HISS gives orthorhombic Cr$_{2}$N$_{5}$Nb$_{2}$Ta [Imm2] a largest atomic spin magnetic moment of 2.658 μB. OFR2 gives cubic PtSnZr$_{6}$ [Pm-3] a calculated band gap of 0.0 eV. PET-MAD-S 1.6 (machine-learned potential) predicts that cubic Br$_{6}$CaIn [Fm-3m] has an arithmetic mean of the Voigt and Reuss shear moduli of 6.87 GPa, a Young's modulus (Voigt–Reuss–Hill average) of 18.64 GPa, a c$_{11}$ of 51.28 GPa, a c$_{12}$ of 7.08 GPa, a c$_{44}$ of 2.27 GPa and a ν$_{H}$ of 0.357. AM05 gives monoclinic C$_{5}$STi$_{6}$ [C2/m] (remark: doubtful: it includes the strain energy of another functional's geometry) a ΔE$_{f}$ of -1.0 eV atom⁻¹. DFT (PBEsol) gives orthorhombic Cu$_{7}$Ni$_{2}$ [Immm] a ΔE$_{f}$ of 0.0 eV atom⁻¹. HSE06 hybrid DFT gives CuAl3P2S2 [P-4m2] (on the lattice of CuAl3P2Se2) a c$_{33}$ of 88.27 GPa, a c$_{44}$ of 48.78 GPa, a ν$_{H}$ of 0.215, an isotropic aggregate V$_{P}$ of 6.491 km s⁻¹, a polycrystalline transverse sound velocity of 3.909 km s⁻¹ and a θ$_{D}$^el of 465.0 K. DFT (PBEsol) predicts that hexagonal BCaMg$_{2}$N$_{3}$ [P6$_{3}$/mmc] has a bulk elastic modulus of 86 GPa. r2SCAN meta-GGA predicts that NiWO4 [P2/c] (at 4 GPa) has a d$_{max}$ from Ni to its first coordination shell of 2.043 angstrom and a ΔV/V of -2.152 %. r2SCAN meta-GGA predicts that monoclinic AlCRu [P2$_{1}$/m] has a ρ of 6.356 g/cm3, a mean nearest-neighbour distance of 1.940 angstrom, a cell length a of 4.453 angstrom, a lattice constant b of 4.791 angstrom, a cell parameter along the c axis of 7.204 angstrom and a conventional unit-cell parameter β of 107.8 deg. rVV10 gives monoclinic C$_{2}$H$_{3}$N [P2$_{1}$/c] (at 1.5 GPa) a cell volume per atom of 9 Å³ per atom. In the lab, C2H3N (P21/c) at ambient pressure shows a volume of 11.06 Å³/atom (201 K, diffraction). optB88-vdW gives spinel Al$_{2}$CdO$_{4}$ (at 4 GPa) a conduction-band effective mass of 0.32 m_e. HSE06 hybrid DFT gives Ta5WNb6 [Immm] a cell volume per atom of 18 Å³ per atom.